DFT results

Calculations on MnPtNi4 (Cmmm) with HSE12s yield a calculated band gap of 0.0 eV. With r2SCAN, we obtain for ordered ScTe0.5Se0.5 (P-6m2) a phonon-limited in-plane resistivity ρab at 300 K of 57.01 μΩ cm, a c-axis resistivity due to electron-phonon scattering at 300 K of 42.54 μΩ cm, an electron-phonon coupling strength λ of 0.308 and an electron mean free path at 300 K of 4.861 nm. Calculations on KTl2InBr4 (P2/m) (-0.8% isotropic strain within the (100) plane) with PET-OMat-S (machine-learned potential) yield an atomic volume of 38 Å³ per atom. With HSE06, we obtain for Ba3BeN2O (P4/mmm) a formation enthalpy of -1.2 eV atom⁻¹. With r2SCAN, we obtain for Ti4MoPd (P4/mmm) a unit-cell parameter a of 3.167 Å, a unit cell dimension c of 9.574 Å, a crystallographic density Dx of 6.811 g/cm3 and an average nearest-neighbour interatomic distance of 2.717 Å. Calculations on LiSe3S5 (P1) with BEEF-vdW yield an energy of mixing ΔE_mix (reference states: LiSe8 and LiS8, both in space group C2/m) of 12.12 meV atom⁻¹. With SevenNet-0 (machine-learned potential), we obtain for IrRhIn2 (P4/mmm) an elastic tensor component C44 of 54.48 GPa, a ν_VRH of 0.405, a longitudinal sound speed in the polycrystalline material of 4.102 km s⁻¹, a transverse wave speed cT in a polycrystalline solid of 1.638 km s⁻¹ and a θD from the mean sound velocity of 214.2 K. Measurements on LaBiFe2O6 (orthorhombic perovskite, Pnma) find a band gap of 2.17 eV (ceramic, UV-Vis-NIR diffuse reflectance). Calculations on LaBiFe2O6 (R32) with HSE06 (remark: doubtful: the k-points may have missed a band edge, or a crossing of bands) yield a calculated band gap of 2.0 eV. With r2SCAN+SOC, we obtain for Cu2ZnI2Cl2 (Cmm2) a harmonic average of the effective mass of holes over crystal directions of 0.925 m_0 and an energy of mixing ΔE_mix (reference states: Cu2ZnI4 and Cu2ZnCl4, both in space group P-42m) of 15.74 meV atom⁻¹. With HSE06, we obtain for LiMnCl6 (C2/m) (on the lattice of LiTcCl6) a maximum spin magnetic moment on a single atom of 3.279 μB. With HSE06, we obtain for HfIn3N4 (Pm-3m) (+0.8% isotropic strain within the (110) plane) (remark: without LO-TO splitting) a highest-frequency Γ mode without LO–TO splitting of 494 cm⁻¹. With PBEsol, we obtain for Zn2Si2PAs3 (C2) (+3% biaxial strain in the (001) plane) (remark: doubtful) a mean electronic dielectric constant ε∞ of 12.96 and an isotropically averaged refractive index n(λ → ∞) of 3.600.